DFT results

We ran DFT (PBE) on the (010) surface of GaAl3PAs3 [Cm] (10.0 Å film) and found that its electron affinity is 4.44 eV. We ran PBE0@PBE on the (100) surface of BaLiTeF [P4/nmm] (4.5 Å film) and found that its electron affinity is 2.05 eV. When the (010) Hf2MgO5 surface [Cmcm, No. 63] (10.4 Å film) is calculated with HSE06@PBE, the electron affinity is 3.21 eV. When the (100) CCsNS surface [Pnma, No. 62] (4.0 Å film) is calculated with HSE06@PBE, the electron affinity is 1.39 eV. We ran WC on the (100) CuLiO2 surface [C2/m, No. 12] (5.0 Å film) and found that its electron affinity is 5.84 eV. We ran DFT (PBEsol) on the (11-20) As2BaHgSr surface [P3m1, No. 156] (4.6 Å film) and found that its electron affinity is 3.22 eV. When the (101) BiBrO4Sc2 surface [P4/mmm, No. 123] (7.2 Å film) is calculated with DFT (PBEsol), the electron affinity is 2.60 eV. We ran DFT (PBEsol) on a slab cut parallel to the (100) plane of zirconium oxide (about 10 Å thick, with S for the outermost O) and found that its electron affinity is 5.27 eV. We ran PBE0@PBE on the (100) Ba2O6PbSn surface [I4/m, No. 87] (8.9 Å film) and found that its electron affinity is 5.09 eV. We ran DFT (PBEsol) on the (010) lead(II) telluride surface [P63/mmc, No. 194] (11.6 Å film) and found that its electron affinity is 4.36 eV. Experimentally, PbTe (phase not stated) has an electron affinity of 4.6 eV (77 K). We ran PW91 on the (010) bismuth sulfide iodide surface [Pnma, No. 62] (8.3 Å film) and found that its electron affinity is 3.89 eV. When BiSI (Pnma) is measured, the electron affinity is 4.3 eV (film, nanostructure, UPS ionisation energy minus optical gap). We ran DFT (PBE) on the (010) surface of Al2PAs [Cm] (7.9 Å film) and found that its electron affinity is 4.28 eV.